Formula, Symmetry, System, Method, Result, expt.
CoNiAu2Sn4, C2/m, -4.5% biaxial strain in the (001) plane, SevenNet-l3i5 (machine-learned potential), energy relative to the unstrained structure 24.72 meV per atom; mean in-plane stress (negative in compression) -4.417 GPa, -
Mg3PAs, Pmm2, +2% biaxial strain in the (001) plane, DFT-r2SCAN, computed lowest direct band-gap energy E_dir 1.657 eV, -
h-BN, -, "+1.5% biaxial strain in the (0001) plane, other dimensions held", GW (G0W0@PBE), computed lowest direct band-gap energy E_dir 4.932 eV, "BN (hexagonal (h-BN), P63/mmc): smallest direct gap = 6.4 eV (film, 300 K, photocurrent spectroscopy)"
MgZnSnO4, Imma, +2% biaxial strain in the (001) plane, SevenNet-0 (machine-learned potential), energy relative to the unstrained structure 4.322 meV per atom; mean in-plane stress (negative in compression) 2.789 GPa, -